Ir2Nd2BaH12Te in No. 11; r2SCAN; formation energy -0.72 eV/atom
Hf3CuO in Cmcm; r2SCAN; shear modulus 82 GPa; Young's modulus 212 GPa
Os4GdCsSi2As2 in No. 123; r2SCAN; volume 20.8 Å³/atom
YCu2Al3 in P6/mmm, (20-21) surface; r2SCAN; work function 4.06 eV
Mg2Ca2SeS3 in No. 13; r2SCAN; shear modulus 43 GPa; Young's modulus 107 GPa
Hf5Ge3 in No. 193; r2SCAN; mean energy of a set of vacancies 1.96 eV
Bi2RaTe4 in No. 62; r²SCAN+rVV10; density 7.27 g/cm³; energy above competing phases -6 meV/atom; cohesive energy 3.16 eV/atom
Ca5Te4S in R-3m; HSE06; computed band gap 2.20 eV
SnHf5Sb3 in No. 193; r2SCAN; volume 21.5 Å³/atom
Sc11Hg4B20 in P-6m2; r2SCAN; density 6.00 g/cm³; energy above competing phases 16 meV/atom; cohesive energy 5.65 eV/atom; states at Fermi level 0.32 per eV per atom
SnGa2ZnAs4 in No. 82; r²SCAN+rVV10; formation energy -0.34 eV/atom
Al6ZnAs4Se4 in No. 113; r²SCAN+rVV10; formation energy -0.77 eV/atom
In6IrRh in No. 65; r2SCAN; magnetic moment 0.00 μB/atom
B33 PtHf; r2SCAN; formation energy -1.24 eV/atom [measured: formation enthalpy = -226 kJ/mol, or -1.171 eV/atom (experimental value quoted from Gachon et al.)]
HfCuRbSeS2(130) surface in No. 63; r2SCAN; surface energy 0.40 J/m2
Zn2Ca6As2Se5 in No. 166, compare: mixture; PBEsol; volume in PBEsol 23.59 Å³ per atom; formation energy in PBEsol -1.585 eV per atom